DFT results

| formula | symmetry | case | functional | remark | result | expt. |
|---|---|---|---|---|---|---|
| AlGaO$_3$ | R32 | - | HSEsol | - | calculated band gap 5.84 eV | AlGaO3 (alloy, R-3c): band gap 6.45 eV (film, XPS energy-loss onset) |
| rutile TiO$_2$ | P4$_2$/mnm | - | GGA-PBEsol | - | mean electronic relative permittivity 7.960; long-wavelength refractive index (mean over directions) 2.821 | electronic permittivity 7 (rutile, single crystal, direction not clearly stated), refractive index 2.62 (rutile, smaller of the two principal indices) |
| HfZr2S6 | - | sheet, +0.75% uniaxial strain in its plane, at right angles to a shortest lattice vector | LDA | - | electron affinity 5.52 eV | - |
| AgCu3Ni2Sn2 | Pmm2 | - | vdW-DF-C09 | doubtful: it includes the strain energy of another functional's geometry | formation energy 0.05 eV per atom | - |
| MoN | P6$_3$/mmc | (0001) plane strained biaxially by -0.8% | PET-OMAD-S (machine-learned potential) | - | volume 9.7 Å³ per atom | unstrained MoN (P63mc): volume 10.01 Å³/atom (diffraction) |
| Al$_2$CS | R$\bar{3}$m | - | RPBE | doubtful: it includes the strain energy of another functional's geometry | formation energy -0.35 eV per atom | - |
| MgHgF4 | Cmmm | -1.6% biaxial strain in the (100) plane | HSE06@PBE | - | calculated band gap 4.20 eV | - |
| ordered Hf$_{0.5}$Ti$_{0.5}$O$_2$ | P2$_1$/m | - | GGA-PBE | - | lowest optical phonon at the zone centre (negative if imaginary) 53.06 cm⁻¹; mean electronic relative permittivity 5.209; long-wavelength refractive index (mean over directions) 2.282 | Hf0.5Ti0.5O2 (orthorhombic, Pbcn): refractive index 2.08 (film, at 550 nm, as deposited, XPS Hf:Ti 0.48:0.52) |
| LaYGa2O6 | I-42m | - | r2SCAN+rVV10 | - | volume 11.2 Å³ per atom | - |
| Co$_3$Fe | Pm$\bar{3}$m | - | GGA-PBE | - | magnetic moment 1.86 μB per atom | - |
| KAlZr$_2$O$_6$ | Fm$\bar{3}$m | - | r²SCAN | - | density 4.082 g/cm³; mean distance to the nearest neighbour 2.232 Å; lattice constant a 8.246 Å; shortest distance from Al to another atom 2.915 Å | - |
| Pt$_2$Cu$_3$Al$_3$ | P$\bar{6}$m2 | - | LDA | doubtful: it includes the strain energy of another functional's geometry | formation energy -0.44 eV per atom | - |
| GeHfCSn | R3m | - | PET-OMAD-S (machine-learned potential) | without LO-TO splitting | highest zone-center phonon 649 cm⁻¹ | - |
| SrPbSnTiO$_6$ | I$\bar{4}$ | (100) plane strained biaxially by -0.75% | LDA | - | lattice constant c 7.912 Å; density 7.636 g/cm³; mean distance to the nearest neighbour 2.068 Å; shortest distance from O to its first shell of neighbours 1.930 Å; longest distance from O to its first shell of neighbours 2.029 Å; strain normal to the (100) plane 0.661 % | - |
| Zr2Nb3N5 | P-6m2 | - | GGA-PBE | - | density of states within about 0.2 eV of the Fermi level 0.360 states/eV per atom | - |
| beta-PbO | Pbcm | started as Pca21 | LDA | doubtful: it includes the strain energy of another functional's geometry | energy relative to the Pbcm structure -0.020 meV/atom | - |
| Pt2GaBi | Pmmn | - | GGA-PBEsol | - | lowest optical phonon at the zone centre (negative if imaginary) 24.57 cm⁻¹ | - |
| AlTaO4 | P2/c | at 5 GPa | PET-OMat-S (machine-learned potential) | - | volume 10.1 Å³ per atom | AlTaO4 (C2/m) at ambient pressure: volume 11.73 Å³/atom (diffraction) |
| ZrTiS4 | P-4m2 | at 16 GPa | HSE06+D3(BJ) | - | calculated band gap 0.55 eV | - |
| Si$_8$Ge$_7$C | F$\bar{4}$3m | (001) in-plane biaxial strain of +2%, no out-of-plane cell relaxation | GGA-PBEsol | - | calculated band gap 0.00 eV | - |
| Ba$_2$HgGa$_2$O$_6$ | R$\bar{3}$m | - | PBE+D3 | - | volume 17.8 Å³ per atom | - |
| Rb$_4$Mg$_3$MnF$_{12}$ | R$\bar{3}$m | - | PBE+U | - | largest spin moment on one atom 4.680 μB | - |
| V$_4$Co$_7$Ge$_6$ | Im$\bar{3}$m | - | WC | - | density of states within about 0.4 eV of the Fermi level 1.017 states/eV per atom; spin polarisation near the Fermi level 39.46 %; largest spin moment on one atom 0.829 μB | - |
| ordered Ga$_{0.125}$Al$_{0.875}$As | P$\bar{4}$m2 | (001) plane strained biaxially by +1% | r²SCAN | - | calculated smallest direct gap 1.687 eV | - |